{"formula": "ordered FeS0.75Te0.25", "sg": "P4mm", "case": "+3% isotropic strain within the (001) plane", "xc": "PBE+D3(BJ)", "remark": "doubtful", "strain normal to the (001) plane [%]": -3.240}
{"formula": "TaNbO5", "sg": "Pmc21", "case": "(010)-plane biaxial strain: +3%, cell clamped out of plane", "xc": "GGA-PBE", "electron effective mass [m_e]": 1.02}
{"formula": "TiO2(B)", "sg": "C2/m", "case": "-0.8% isotropic strain within the (001) plane", "xc": "GGA-PBE", "longest distance from O to its first shell of neighbours [Å]": 2.174, "strain normal to the (001) plane [%]": 0.746}
{"formula": "InGaBSb3", "sg": "P3m1", "xc": "HSE", "calculated band gap [eV]": 0.0}
{"formula": "K3GdV2O8", "sg": "P-3m1", "xc": "PBE+U", "magnetic moment [μB/atom]": 0.5}
{"formula": "diamond cubic Si", "sg": "Fd-3m", "xc": "MACE-MPA-0 (machine-learned potential)", "shear modulus (Hill average) [GPa]": 49.17, "Young's modulus (Hill average) [GPa]": 124.0, "elastic constant C11 [GPa]": 127.3, "elastic constant C12 [GPa]": 65.88, "elastic constant C44 [GPa]": 67.38, "Poisson's ratio (Hill average)": 0.261, "experimental value": "shear modulus 63.7 GPa (300 K, sqrt(C44(C11-C12)/2) from single-crystal constants), Young's modulus 160 GPa (diamond), C11 166 GPa (diamond, ultrasonic wave propagation), C12 63.9 GPa (diamond cubic, single crystal, 300 K, picosecond acoustics phonon imaging), C44 79.6 GPa (single crystal, 298 K, adiabatic), Poisson's ratio 0.27 (298 K)"}
{"formula": "L12 AlFe3", "xc": "WC", "magnetic moment [μB/atom]": 1.7, "experimental value": "AlFe3 (Fm-3m): saturation moment per atom 1.3 μB"}
{"formula": "ordered Hf0.5Zr0.5O2", "sg": "C2/m", "case": "-1% isotropic strain within the (010) plane", "xc": "GGA-PBE", "calculated smallest direct gap [eV]": 3.644}
{"formula": "beta-InGaO3", "xc": "HSE06@PBE", "calculated smallest direct gap [eV]": 3.422, "experimental value": "band gap 3.3 eV (β-Ga2O3 type, approximate)"}
{"formula": "Co2NiAl", "sg": "C2/m", "xc": "GGA-PBE", "remark": "doubtful: it includes the strain energy of another functional's geometry", "formation energy [eV/atom]": -0.2}
{"formula": "HgZnSeTe", "sg": "Amm2", "xc": "PET-OMat-S (machine-learned potential)", "remark": "without LO-TO splitting", "highest zone-center phonon [cm-1]": 184}
{"formula": "ZnGePSb", "sg": "I212121", "xc": "SevenNet-l3i5 (machine-learned potential)", "bulk modulus [GPa]": 55}
{"formula": "AgPd2Sb2", "sg": "P-3m1", "case": "under 2 GPa", "xc": "DFT-LDA", "calculated band gap [eV]": 0.0}
{"formula": "Mg2Cr2MnO8", "sg": "Pmn21", "xc": "r²SCAN", "largest spin moment on one atom [μB]": 2.960}
{"formula": "Nd2Mn3Sn2Ge3", "sg": "Ibam", "xc": "GGA-PBE", "lattice constant a [Å]": 10.35, "lattice constant b [Å]": 12.73, "lattice constant c [Å]": 6.098}
{"formula": "Rb2MnS2", "sg": "Ibam", "xc": "r²SCAN", "remark": "not the ground state", "magnetic moment [μB/atom]": 1.0}
{"formula": "ordered TiGe0.25Si1.75", "sg": "C2", "case": "ε_[010] = -2.4%, uniaxial", "xc": "GGA-PBEsol", "density of states within about 0.4 eV of the Fermi level [states/eV per atom]": 0.349, "energy relative to the unstrained cell [meV/atom]": 8.906, "uniaxial stress, positive in tension [GPa]": -8.654}
{"formula": "LiAuF6", "sg": "R-3", "case": "-0.8% isotropic strain within the (0001) plane", "xc": "r²SCAN", "remark": "without LO-TO splitting", "highest zone-center phonon [cm-1]": 629}
{"formula": "GaSe", "case": "2D form", "xc": "GGA-PBEsol", "mean in-plane Young's modulus of the sheet [N/m]": 71.01}
{"formula": "L10 CoNi", "sg": "P4/mmm", "xc": "MEAM (force field)", "remark": "without LO-TO splitting", "highest zone-center phonon [cm-1]": 308}
{"formula": "GaP", "sg": "P63mc", "case": "on the lattice of InP", "xc": "GGA-PBE", "bulk modulus [GPa]": 19, "experimental value": "unstrained GaP (cubic, F-43m): bulk modulus 89 GPa"}
{"formula": "InAl3As4", "sg": "Amm2", "case": "-0.5% biaxial strain in the (010) plane", "xc": "PBE0@PBE", "calculated smallest direct gap [eV]": 2.625}
{"formula": "VCrSe2", "sg": "C2/m", "case": "ε_[010] = -1.2%, uniaxial", "xc": "GGA-PBE", "density of states within about 0.4 eV of the Fermi level [states/eV per atom]": 0.642, "largest spin moment on one atom [μB]": 3.408, "energy relative to the unstrained cell [meV/atom]": 0.845, "uniaxial stress, positive in tension [GPa]": -1.046}
{"formula": "Pb2TiCrO6", "sg": "P4/mmm", "xc": "SCAN", "density of states within about 0.2 eV of the Fermi level [states/eV per atom]": 0.295, "spin polarisation near the Fermi level [%]": 99.76, "largest spin moment on one atom [μB]": 2.168}
{"formula": "CaH2O2", "case": "2D form, in the CdH2O2 lattice", "xc": "GGA-PBEsol", "ionization potential [eV]": 4.8}
{"formula": "LiAlSn2O6", "sg": "R3", "xc": "rigid-ion Morse (force field)", "elastic constant C44 [GPa]": 56.80, "Poisson's ratio (Hill average)": 0.313, "longitudinal speed of sound in a polycrystal [km/s]": 6.796, "transverse speed of sound in a polycrystal [km/s]": 3.547, "elastic Debye temperature [K]": 538.6}
{"formula": "BiSbS3", "sg": "C2/m", "xc": "PBE+D3(BJ)", "bulk modulus [GPa]": 37}
{"formula": "Cs4BiTaCl12", "sg": "R-3m", "case": "-1% isotropic strain within the (0001) plane", "xc": "WC", "calculated smallest direct gap [eV]": 1.045}
{"formula": "MoAsF", "sg": "R3m", "xc": "MACE-MPA-0+D3(BJ) (machine-learned potential)", "volume [Å³/atom]": 20}
{"formula": "VOs2Al", "sg": "Fm-3m", "xc": "MACE-MPA-0 (machine-learned potential)", "formation energy [eV/atom]": -0.5}
{"formula": "GeSe", "case": "2D form", "xc": "WC", "electron affinity [eV]": 3.5}
{"formula": "Fe4Co5Pt", "sg": "Cmmm", "case": "+1% uniaxial strain along [001], other dimensions held", "xc": "GGA-PBEsol", "magnetic moment [μB/atom]": 1.9}